DFT results

[N12] Ni₂Ir₂Ru₃ (R3̄m), +2% biaxial strain in the (10-10) plane: density of states within about 0.2 eV of the Fermi energy = 1.368 states/eV per atom
[r²SCAN] Ga₂Co₄TaMg (P4/mmm), +0.75% uniaxial strain along [110]: density of states within about 0.2 eV of the Fermi energy = 0.486 states/eV per atom, spin polarization ratio near the Fermi energy = 45.77 %, maximum spin magnetic moment on a single atom = 0.556 μ_B, E_strain = 0.314 meV atom⁻¹, uniaxial stress (+ tensile, − compressive) = 1.205 GPa
[r²SCAN+rVV10] BiCs₂F₆ (Fm3̄m) (remark: doubtful: the average over energy may be far from the value at the Fermi level itself, and can even change the other way): density of states within about 0.2 eV of the Fermi energy = 0.541 states/eV per atom
[r²SCAN] VPd2 (Immm): density of states within about 0.2 eV of the Fermi energy = 0.806 states/eV per atom, average Fermi velocity = 4.156 10⁵ m/s
[WC] TaNb₅ (P6̄2m): density of states within about 0.2 eV of the Fermi energy = 1.375 states/eV per atom
[BEEF-vdW] SnZn4O5 (Immm): density of states within about 0.2 eV of the Fermi energy = 0.046 states/eV per atom
[HSE06] SnInNi (F4̄3m): density of states within about 0.2 eV of the Fermi energy = 0.264 states/eV per atom, average Fermi velocity = 12.85 10⁵ m/s
[LDA] Co₃FeSc₂ (R3̄m), +0.8% biaxial strain in the (0001) plane: density of states within about 0.2 eV of the Fermi energy = 0.983 states/eV per atom, spin polarization ratio near the Fermi energy = -13.81 %, maximum spin magnetic moment on a single atom = 1.524 μ_B
[PBEsol] Ga₇Cd (Fm3̄m): density of states within about 0.2 eV of the Fermi energy = 0.289 states/eV per atom
[MN15-L] ordered CaAuAs₀.₅Sb₀.₅ (P3m1), +2% biaxial strain in the (0001) plane: density of states within about 0.2 eV of the Fermi energy = 0.085 states/eV per atom
[vdW-DF3-opt2] Pt₅Y₂Si₂ (P4/mmm) (remark: doubtful): density of states within about 0.2 eV of the Fermi energy = 0.371 states/eV per atom
[AM05] PbS₂ (P4/nmm), on the lattice of NpS2: density of states within about 0.2 eV of the Fermi energy = 0.525 states/eV per atom
[OFR2] ordered Hf₀.₂₅Zr₀.₂₅Ti₀.₅N (R3m): density of states within about 0.2 eV of the Fermi energy = 0.349 states/eV per atom
[AM05+U] Eu2Zn7Al (P-4m2), +2% uniaxial strain along [110] (remark: doubtful): density of states within about 0.2 eV of the Fermi energy = 0.544 states/eV per atom
[rSCAN] Heusler GaRu₂Ti (Fm3̄m): density of states within about 0.2 eV of the Fermi energy = 0.829 states/eV per atom, average Fermi velocity = 3.495 10⁵ m/s
[r²SCAN] L12 Mn₃Ge, -0.8% biaxial strain in the (111) plane: density of states within about 0.2 eV of the Fermi energy = 0.599 states/eV per atom, average Fermi velocity = 2.820 10⁵ m/s, maximum spin magnetic moment on a single atom = 3.171 μ_B, E_strain = 1.863 meV atom⁻¹, average in-plane stress (tensile positive) = -2.464 GPa; vs experiment: unstrained Mn3Ge (Pm-3m): ordered moment = 0.87 μB (powder, for Mn, saturation magnetisation per Mn)
[PBEsol] Co₅Fe₂ (R3̄m): density of states within about 0.2 eV of the Fermi energy = 1.294 states/eV per atom, spin polarization ratio near the Fermi energy = -28.13 %, maximum spin magnetic moment on a single atom = 1.859 μ_B
[LDA] GaPdF₆ (C2/m) (remark: doubtful: the average over energy may be far from the value at the Fermi level itself, and can even change the other way): density of states within about 0.2 eV of the Fermi energy = 0.677 states/eV per atom
[PBEsol] Al₄NP₂Sb (P3m1), on the lattice of Ga4NP2Sb: density of states within about 0.2 eV of the Fermi energy = 0.147 states/eV per atom
[HSE06] AlLu₄Mg₃ (P4/mmm), +2.4% biaxial strain in the (001) plane, other dimensions held: density of states within about 0.2 eV of the Fermi energy = 0.580 states/eV per atom, E_strain = 9.436 meV atom⁻¹, average in-plane stress (tensile positive) = 2.404 GPa
[PBEsol] NiPt₂Hf (I4/mmm): density of states within about 0.2 eV of the Fermi energy = 0.542 states/eV per atom, average Fermi velocity = 3.575 10⁵ m/s, Voigt–Reuss–Hill shear modulus = 98.80 GPa, Young's modulus (Voigt–Reuss–Hill average) = 260.1 GPa, elastic tensor component C11 = 313.0 GPa, elastic tensor component C12 = 198.4 GPa
[optPBE-vdW] ZnMo (I4/mmm): density of states within about 0.2 eV of the Fermi energy = 0.397 states/eV per atom
[PBEsol] Hf2IrSi2 (P4/mbm): density of states within about 0.2 eV of the Fermi energy = 0.413 states/eV per atom
[r²SCAN] Ni3Sn (P63/mmc), +2% uniaxial strain along [0001], other dimensions held: density of states within about 0.2 eV of the Fermi energy = 0.616 states/eV per atom, E_strain = 4.695 meV atom⁻¹, uniaxial stress (+ tensile, − compressive) = 6.061 GPa
[r²SCAN] CuGeBi₂ (I4̄2d): density of states within about 0.2 eV of the Fermi energy = 0.451 states/eV per atom
[MS-PBEl] CuTiB (P3̄m1), +3% biaxial strain in the (0001) plane, other dimensions held (remark: doubtful: the average over energy may be far from the value at the Fermi level itself, and can even change the other way): density of states within about 0.2 eV of the Fermi energy = 0.434 states/eV per atom
[OFR2] IrRhSi2 (P21/m), -1% biaxial strain in the (010) plane (remark: doubtful: the average over energy may be far from the value at the Fermi level itself, and can even change the other way): density of states within about 0.2 eV of the Fermi energy = 0.390 states/eV per atom
[r²SCAN] Ru4Cu3Ag2 (Imm2), at 2 GPa: density of states within about 0.2 eV of the Fermi energy = 0.895 states/eV per atom
[WC] Sc3O (P6322): density of states within about 0.2 eV of the Fermi energy = 1.439 states/eV per atom
[N12] Po₃P₂ (R3̄m): density of states within about 0.2 eV of the Fermi energy = 0.204 states/eV per atom
[LAK] NiNbTa (P4/nmm), on the lattice of TaNbPd: density of states within about 0.2 eV of the Fermi energy = 1.000 states/eV per atom
[r²SCAN] Ni₃CoPtFe₅ (P4mm), -0.8% biaxial strain in the (001) plane: density of states within about 0.2 eV of the Fermi energy = 0.673 states/eV per atom, spin polarization ratio near the Fermi energy = -62.35 %, maximum spin magnetic moment on a single atom = 3.128 μ_B